Formula	Symmetry	Theory	Cell volume per atom [Å³ per atom]	experiment
CdI2-type H$_{2}$ZnO$_{2}$	-	r2SCAN+D3(BJ)-ATM	8.0	H2ZnO2 (P212121): volume 10.65 Å³/atom (50 K, diffraction)
Li$_{6}$VBr$_{4}$Cl$_{4}$	I4/mmm, no. 139	DFT (LDA)	18.2	-
cubic K$_{2}$SiF$_{6}$	Fm$\bar{3}$m, no. 225	DFT-PBEsol	14.7	volume 14.47 Å³/atom (diffraction)
Ca$_{4}$SiGe	P4/mmm, no. 123	DFT-PBEsol	30.0	-
HfMoN$_{2}$	P$\bar{6}$m2, no. 187	DFT-PBEsol	10.6	-
InAlAs$_{2}$	P$\bar{3}$m1, no. 164	DFT-r2SCAN	20.7	-
In$_{2}$PSb	R3m, no. 160	DFT-PBE	31.3	-
In$_{6}$Se$_{3}$Te$_{2}$S	Cm, no. 8	PBE+D3(BJ)	30.9	-